Simulation summary

| crystal | symmetry | theory | volume [Å³ per atom] | measured |
|---|---|---|---|---|
| monoclinic Cu2MgRe2Cl12 | P2 | r²SCAN+rVV10 | 22.7 | - |
| orthorhombic manganese(II) orthosilicate | Pnma | DFT-HSE06 | 11.6 | volume = 11.61 Å³/atom (diffraction) |